{"compound": "AlPO4", "space_group": "Cc", "method": "r2SCAN0", "atomic volume [Å³ per atom]": 15.6, "experiment": "AlPO4 (P3121): volume = 12.89 Å³/atom (diffraction)"}
{"compound": "AgRhP2S6", "space_group": "P-31c", "method": "r2SCAN+rVV10", "atomic volume [Å³ per atom]": 20.0}